| compound | space group | measured | method | V/N [Å³ per atom] |
|---|---|---|---|---|
| orthorhombic ordered ZnS$_{0.5}$Se$_{0.5}$ | Pmc2$_1$ | - | PET-MAD-S 1.6 (machine-learned potential) | 21 |
| monoclinic ordered BiOI$_{0.75}$Br$_{0.25}$ | Pm | - | GGA-PBEsol | 24 |
| rhombohedral Cd$_3$Nb$_2$PSb$_3$ | R3m | - | GGA-PBEsol | 26 |
| rhombohedral GePTe$_2$Ti | R3m | - | PBE+D3(BJ) | 22 |
| Sb8SeSTe10 | P-1 | - | PBE+D3(BJ) | 30 |
| rhombohedral C$_2$SiW | R3m | - | GGA-PBE | 12 |
| orthorhombic Cu$_2$GeTe$_3$ | Imm2 | - | GGA-PBEsol | 26 |
| Ga4PN3 | P-43m | - | GGA-PBE | 14 |
| cubic CaCdSe$_8$Y$_4$ | F$\bar{4}$3m | - | GGA-PBE | 30 |
| WC-type CTa | - | CTa (Fm-3m): volume = 11.04 Å³/atom (diffraction) | r²SCAN | 11 |
| WMo2 | I4/mmm | - | GGA-PBEsol | 15 |
| monoclinic ordered PtTe$_{0.25}$S$_{0.25}$Se$_{1.5}$ | Pm | - | PBE+D3(BJ) | 20 |